Calculated properties

Task: estimate the HSE06 result for a neutral missing O atom (5-fold site) in KLiMgO2 [C2/m] (30-atom supercell, referenced to the pure elements) (remark: doubtful: it includes the strain energy of another functional's geometry).
Answer: defect formation enthalpy ΔH_f 6.5 eV

Task: estimate the rVV10 result for NiS6F2 [C2/m] (remark: not the ground state).
Answer: cell length a 8.408 Å, unit-cell edge length b 10.81 Å and unit cell dimension c 3.535 Å

Q: What does PBEsol give for La2Cu5Au [Amm2]?
A: The K_0 is 83 GPa.

Task: estimate the PET-MAD-S 1.6 (machine-learned potential) result for a neutral Se vacancy (site 5 of 8) in Hf4ZrSe8Te2 [P3m1] (45-atom cell, from the pure elements) (remark: doubtful: it includes the strain energy of another functional's geometry).
Answer: defect formation enthalpy ΔH_f 3.0 eV

Task: estimate the MACE-MPA-0 (machine-learned potential) result for NiAs-type NbS [P63/mmc].
Answer: V/N 16 Å³ per atom
Experiment gives it a volume of 15.42 Å³/atom (diffraction).

Task: estimate the HISS result for the (100) surface of Mg2Cd3S3Se2 [Imm2] (8.3 Å thick).
Answer: calculated band gap 3.2 eV

Q: What does LDA give for a Ge substitutional on Al (4-fold site) in Y2Cu4GaAl3 [C222] (1 in every 9 substituted) (remark: doubtful: it includes the strain energy of another functional's geometry)?
A: The substitutional energy is 0.0 eV.

Task: estimate the PBEsol result for a Br substitutional on S (site 2 of 2) in ordered CdS0.75Se0.25 [C2/m] (1 in every 12 substituted).
Answer: substitutional energy -0.5 eV

Q: What does r²SCAN+SOC give for WAl5 [P6322]?
A: The D(E) averaged from about 0.4 eV below to about 0.4 eV above E_F is 0.175 states/eV per atom.

Task: estimate the BEEF-vdW result for a Zr substitutional on Sr (9-fold site) in Sr5MgZn2 [Fmmm] (1 in every 20 substituted) (remark: doubtful: it includes the strain energy of another functional's geometry).
Answer: substitutional energy 1.7 eV

Q: What does r²SCAN+SOC give for the (110) surface of ThAu2In [Fm-3m] (10.0 Å film) (remark: doubtful)?
A: The D(E) averaged from about 0.2 eV below to about 0.2 eV above E_F is 0.549 states/eV per atom.

Q: What does HSE06 give for Sn4Si4CGe7 [Cm]?
A: The E_f is 0.2 eV per atom.

Task: estimate the AM05 result for a neutral Pt-on-Al antisite in Pt6PdAl [P4/mmm] (32-atom cell, from the pure elements) (remark: doubtful: it includes the strain energy of another functional's geometry).
Answer: defect formation enthalpy ΔH_f 2.7 eV

Q: What does PBEsol give for a Zn substitutional on Ag (site 1 of 2) in Ag2SiS3 [Cc] (1 in every 12 substituted) (remark: doubtful: the moment doesn't fit the electron count, so bands are partly filled on this k-mesh)?
A: The net spin magnetic moment per cell is 0.889 μB and the maximum atom-resolved spin moment is 0.169 μB.

Task: estimate the HSE06+D3(BJ) result for a two-dimensional crystal of AuI [C2/m] (2L).
Answer: conduction band minimum below the vacuum level 3.0 eV

Q: What does MS0 give for the (100) surface of Ni2MnGa [I4/mmm] (7.5 Å film)?
A: The electron work function is 4.4 eV.

Task: estimate the LDA result for the (11-20) surface of CdZn2S2Se [R3m] (9.8 Å film) (remark: doubtful: it includes the strain energy of another functional's geometry).
Answer: specific surface energy 0.4 J m-2

Task: estimate the optB88-vdW result for a Bi substitutional on Te in ordered PbSe0.75Te0.25 [P4/mmm] (1 in every 4 substituted) (remark: doubtful).
Answer: net spin magnetic moment per cell 0.360 μB and maximum atom-resolved spin moment 0.117 μB

Q: What does PBEsol give for SrSeV2O8 [C2/m]?
A: The median optical transition energy is 5.504 eV.

Q: What does DD-RSH-CAM give for NaLiTe [P-62m]?
A: The calculated max. energy gap near E_F is 3.556 eV and the calculated electronic gap between occupied and empty levels is 3.556 eV.

Task: estimate the PBEsol result for Hf2Al [P63/mmc].
Answer: E_f -0.3 eV per atom

Q: What does r²SCAN+SOC give for a Hg substitutional on Cd in Y2CdGe2 [P4/mbm] (1 in every 6 substituted)?
A: The D(E) averaged from about 0.4 eV below to about 0.4 eV above E_F is 0.278 states/eV per atom.

Q: What does PBEsol give for CuZnF5 [C2/c] (remark: not the ground state; doubtful: the moment doesn't fit the electron count, so bands are partly filled on this k-mesh)?
A: The D(E) averaged from about 0.4 eV below to about 0.4 eV above E_F is 0.295 states/eV per atom, the DOS spin polarization near E_F is 22.84 % and the maximum atom-resolved spin moment is 0.828 μB.

Q: What does PBEsol+DMFT give for the (11-20) surface of AuCrTe2 [R-3m] (3.9 Å thick)?
A: The calculated band gap is 0.0 eV.